With DFT-LDA, we obtain for VMn in No. 221 a bulk modulus B0 of 283 GPa.
Calculations on hexagonal-diamond germanium with GFN1-xTB (tight binding) (remark: without LO-TO splitting) yield a highest-frequency Γ mode without LO–TO splitting of 230 cm-1. In experiments on Ge (P63/mmc), the highest zone-centre phonon is 299 cm⁻¹ (4-layer polytype, powder, Raman).
With GGA-PBEsol, we obtain for Pt5SnPb in P4/mmm a calculated E_gap of 0.00 eV.
With PET-MAD-S 1.6 (machine-learned potential), we obtain for ordered Sc0.5Al0.5N in No. 156 a G_VRH of 67.29 GPa, a Young's modulus (Voigt–Reuss–Hill average) of 178.1 GPa, an elastic tensor component C11 of 266.6 GPa, an elastic tensor component C12 of 115.6 GPa, an elastic tensor component C13 of 131.8 GPa and an elastic tensor component C33 of 223.1 GPa.